Within MACE-MPA-0 (machine-learned potential), monoclinic Co1 Ge1 Ni1 Si1 in Pm, monoclinic (under biaxial strain of +1% in the (001) plane) is found to have a volume of 12.7 Å³ per atom.
Within r2SCAN, trigonal Cd1 Mg1 Te6 Zn4 in P3m1, trigonal is found to have a volume of 30.5 Å³ per atom.
cubic Cr3 Ir1 in Pm-3n, cubic was studied in mBEEF, where its volume equals 11.8 Å³ per atom. In the lab, it shows a volume of 12.85 Å³/atom (diffraction).
Within PBEsol, rhombohedral Co1 Cu2 W1 in R-3m, rhombohedral is found to have a volume of 12.6 Å³ per atom.
hexagonal C2 Ga1 O1 Ti4 in P-6m2, hexagonal was studied in HSE06, where its volume equals 11.6 Å³ per atom.
Within PBEsol, tetragonal Ga4 Mn3 Pd1 Y2 in P-4m2, tetragonal is found to have a volume of 17.5 Å³ per atom.
trigonal Sb1 Se2 in P-3m1, trigonal was studied in r2SCAN+D3(BJ), where its volume equals 26.4 Å³ per atom.
tetragonal Ni1 V1 in P4/nmm, tetragonal was studied in r2SCAN, where its volume equals 11.8 Å³ per atom.
Within PBEsol, rhombohedral As3 Y4 in R-3m, rhombohedral (at 4 GPa) is found to have a volume of 24.4 Å³ per atom.
Within r2SCAN, Ga2SSe2 in I41md (at 2 GPa) is found to have a volume of 25.9 Å³ per atom.
Within MACE-MPA-0 (machine-learned potential), trigonal Ac1 Li2 Na1 P2 in P-3m1, trigonal is found to have a volume of 20.5 Å³ per atom.
NbMoW5 in Cm was studied in PBEsol (remark: doubtful: it relaxed to a cell whose proportions differ from the given one's by over 8%), where its volume equals 15.9 Å³ per atom.
Within PET-OMAD-S (machine-learned potential), trigonal Lu1 Na1 Te2 in P3m1, trigonal (P3m1 configuration, 38% heteroatomic pairs) is found to have a volume of 29.7 Å³ per atom.
Within N12, PtN2 in Pa-3 (-1% biaxial strain in the (111) plane) is found to have a volume of 9.0 Å³ per atom.
Within r2SCAN, orthorhombic Ca1 Rh1 Se3 in Cmcm, orthorhombic (under biaxial strain of +1% in the (001) plane) is found to have a volume of 21.2 Å³ per atom.
Within LDA, Rb2CaMgBi2 in P-4m2 is found to have a volume of 36.1 Å³ per atom.
Within rev-vdW-DF2, Al3B3N4P2 in P3m1 is found to have a volume of 10.6 Å³ per atom.
NbCu2 in P6/mmm was studied in BLYP, where its volume equals 14.2 Å³ per atom.
orthorhombic Al3 P3 S3 Sc2 in Pmm2, orthorhombic was studied in N12, where its volume equals 22.9 Å³ per atom.
cubic Ru1 Zn1 in Pm-3m, cubic was studied in MS-PBEl, where its volume equals 13.5 Å³ per atom.
trigonal Hf3 S2 Se2 Te2 in P3m1, trigonal was studied in rev-vdW-DF2, where its volume equals 25.5 Å³ per atom.
Within r2SCAN, monoclinic Cd1 Hg3 Mg4 S2 Se6 in Cm, monoclinic (uniaxial [010] strain of -1%) is found to have a volume of 26.8 Å³ per atom.
orthorhombic C1 Ge3 Si6 in Imm2, orthorhombic was studied in PET-OMAD-S (machine-learned potential), where its volume equals 18.5 Å³ per atom.
Within PBEsol, Cd2LaRh in Cmcm (+3% uniaxial strain along [010]) (remark: doubtful: it relaxed to a cell whose proportions differ from the given one's by over 8%) is found to have a volume of 22.1 Å³ per atom.
cubic Ag3 Cr1 Te4 in P-43m, cubic was studied in PBEsol, where its volume equals 31.6 Å³ per atom.
Within PBEsol, tetragonal B1 Ni2 in I4/mcm, tetragonal (uniaxial [001] strain of +1%) is found to have a volume of 8.5 Å³ per atom. Experimentally, unstrained B1 Ni2 (I4/mcm) has a volume of 8.82 Å³/atom (diffraction).
Within OFR2, hexagonal Ca2 Cu1 P2 Pd1 in P-6m2, hexagonal (under biaxial strain of -1% in the (0001) plane) is found to have a volume of 18.6 Å³ per atom.
Within MACE-MPA-0+D3(BJ) (machine-learned potential), trigonal Al1 Cu1 F6 in P-3, trigonal (under biaxial strain of -1.6% in the (0001) plane) is found to have a volume of 11.2 Å³ per atom.
Within PBEsol, orthorhombic ordered HgS0.2Te0.8 in Imm2, orthorhombic (under biaxial strain of +1% in the (010) plane) is found to have a volume of 33.0 Å³ per atom.
Within PBEsol, monoclinic Ag1 Cu1 S3 in C2, monoclinic is found to have a volume of 18.1 Å³ per atom.
Within r2SCAN, hexagonal Mg1 Pd2 Zr1 in P6_3/mmc, hexagonal is found to have a volume of 17.9 Å³ per atom.
cubic Ir1 Sb1 in Fm-3m, cubic was studied in PBEsol, where its volume equals 19.4 Å³ per atom.